Calculated properties

| Compound | Space group | System | Theory | Remark | Result | experimental value |
|---|---|---|---|---|---|---|
| Al2B3GaN3P3 | #157 | (10-10) facet, 9.6 Å thick | PW91 | - | E_vac − E_VBM 5.15 eV | - |
| Cd2SeTe | #160 | (11-20) facet, 11.1 Å thick | GGA-PBEsol | - | surface energy per unit area 0.28 J/m2 | - |
| wurtzite SiGe | P63mc | (11-20) surface, 7.8 Å film, hydrogen-capped | GGA-PBEsol | - | E_vac − E_VBM 4.76 eV | - |
| MoCo2B4 | Immm | (100) surface, 6.0 Å film | LDA | - | electron work function 5.53 eV | - |
| PbCdS2 (lead cadmium sulfide) | #166 | (10-10) facet, 4.6 Å thick | GGA-PBEsol | - | electron affinity (EA) 3.85 eV | - |
| In4GaAlN6 | P3m1 | neutral Ga-on-In antisite (site 4 of 4), 36-atom cell, from the pure elements | r²SCAN | doubtful: it includes the strain energy of another functional's geometry | formation energy E_f -1.47 eV | - |
| Rb2Hf2O5 (rubidium hafnium oxide) | #123 | neutral rubidium-site vacancy (VRb) (8-fold site), 36-atom supercell, referenced to the pure elements | AM05 | doubtful: it includes the strain energy of another functional's geometry | formation energy E_f 3.51 eV | - |
| Sc3GaAl2N6 (scandium gallium aluminum nitride) | #1 | aluminum-site indium (InAl) (site 1 of 2), 1 in every 4 substituted | r2SCAN0 | - | calculated largest energy gap near the Fermi level 4.998 eV; calculated HOMO-LUMO gap 4.998 eV | - |
| AlInPSb | #8 | - | LDA | - | mass density 4.631 g cm⁻³; mean nearest-neighbour distance 2.476 Å; cell length a 7.296 Å; b lattice parameter 12.67 Å; unit-cell edge length c 7.257 Å; angle between the a and c axes of the conventional cell 109.2 degrees | - |
| B1 CTa | - | (001) facet, 4.5 Å thick | GGA-PBEsol | - | D(E) averaged from about 0.2 eV below to about 0.2 eV above E_F 0.353 states/eV per atom | - |
| intermetallic Ti2NiSn | #40 | (100) facet, 6.8 Å thick | PW91 | doubtful | density of states at the Fermi level 1.245 states/eV per atom | - |
| antifluorite Mg2Sn | - | - | GGA-PBEsol | - | cell length a 6.736 Å | a = 6.765 Å (diffraction) |